Simulation summary

compound  symmetry  system  observed  functional  remark  volume per atom [Å^3/atom]
Be₃Cd₂Te₅  I4̄m2  -  -  r²SCAN  -  27.3
In4GaAs5  I-4  -  -  HISS  -  26.7
U  Im-3m  -  volume 22.22 Å³/atom (diffraction)  PBEsol  -  19.2
NbRuCoPt  Pmmm  +3% biaxial strain in the (001) plane  -  PBEsol  -  14.2
AlB2-type MnB2  P6/mmm  -  volume 7.93 Å³/atom (diffraction)  PBEsol  not the ground state  7.3
A15 AuTa₃  Pm3̄n  -  volume 17.78 Å³/atom (diffraction)  HSE06  -  17.6
Y₅Ge₃  P6₃/mcm  external pressure of 6 GPa  -  PBEsol  -  22.7
TiNi3  Fm-3m  -  TiNi3 (P63/mmc): volume 11.67 Å³/atom (diffraction)  MACE-MPA-0 (machine-learned potential)  -  11.8
InSbS₂  C2/m  -  -  PET-OMat-S (machine-learned potential)  -  27.6
strontium peroxide  Pnma  external pressure of 10 GPa  SrO2 (I4/mmm) at ambient pressure: volume 13.76 Å³/atom (diffraction)  r²SCAN  -  12.8
C₄H₅N₃O₂  P1  -  volume 9.69 Å³/atom (105 K, diffraction)  rVV10  -  9.3
Cr₃Mo  Cmcm  -  -  MACE-MPA-0 (machine-learned potential)  -  12.9